α-cuprous aluminum tetrabromide [P-42c] | PBEsol | volume per atom 28.5 Å^3/atom; vs observed: volume 29.04 Å³/atom (293 K, diffraction)
LaYAuZn [P4mm] | r²SCAN+SOC | volume per atom 24.5 Å^3/atom
Cu4Sn [P4/nbm] | PET-OMAD-S (machine-learned potential) | volume per atom 14.5 Å^3/atom
Ti2Ru [Fmmm] | MACE-MPA-0 (machine-learned potential) | volume per atom 15.2 Å^3/atom
K2LiRhH6 [Fm-3m] | LDA | volume per atom 11.2 Å^3/atom
rhodium diarsenide [P21/c] | PBEsol | volume per atom 17.3 Å^3/atom
BaPtSn3 [Fmm2] | PBEsol | volume per atom 26.4 Å^3/atom
ScIn3Zn2N2 [Amm2] | r2SCAN | volume per atom 16.9 Å^3/atom
CuAl2PSe2 [F222] | vdW-DF-C09 | volume per atom 21.6 Å^3/atom
MoCr [Cmmm] | PET-OMat-S (machine-learned potential) | volume per atom 13.8 Å^3/atom
CuPS3 [C2/m] | HSE06 | volume per atom 22.2 Å^3/atom
HfZr5GaSb2 [Amm2] | HISS | volume per atom 21.6 Å^3/atom
ZrSeHI [R3m] | r²SCAN+D3(BJ) | volume per atom 20.8 Å^3/atom
ScMo2Al2In2 [Imm2] | MS0 | volume per atom 18.2 Å^3/atom
ZrSnS4 [C2/c] | r²SCAN+D3(BJ) | volume per atom 23.1 Å^3/atom
HgGe2Se2Te [Cm] | MACE-MPA-0 (machine-learned potential) | volume per atom 25.7 Å^3/atom
K2O6ICl [Pm] | MACE-MPA-0 (machine-learned potential) | volume per atom 20.3 Å^3/atom
Cd2HgSSeTe [C2] | Stillinger-Weber (force field) | volume per atom 28.6 Å^3/atom
HfPd2O6 [P-31m] | SG4 | volume per atom 11.0 Å^3/atom
Sn2OFBr [Cmme] | PBEsol | volume per atom 19.7 Å^3/atom
Y4In5Se3 [C2/m] | r2SCAN | volume per atom 25.2 Å^3/atom
L12 Pd3Cu | r2SCAN | volume per atom 14.1 Å^3/atom
Ag2CuVTe4 [P-42m] | r2SCAN | volume per atom 30.2 Å^3/atom
CaNbO3 [R3c] | r2SCAN | volume per atom 12.4 Å^3/atom
V2Au [Fmmm] | HSE06 | volume per atom 14.4 Å^3/atom
Ca2Ir3Rh [R-3m] | OFR2 | volume per atom 17.5 Å^3/atom
YScSn [P4/nmm] | r2SCAN | volume per atom 26.5 Å^3/atom
LaSc3H4I8 [Imm2] | HSE06+D3 | volume per atom 25.7 Å^3/atom
HfTi3Ga2Si4 [Cm] | BEEF-vdW | volume per atom 15.7 Å^3/atom
SrPtSb2 [Cmcm] | PBEsol | volume per atom 26.3 Å^3/atom
HfAuAl [P-6m2] | r²SCAN-L | volume per atom 18.0 Å^3/atom
Ba6NiCu [P-31c] | r²SCAN+rVV10 | volume per atom 48.6 Å^3/atom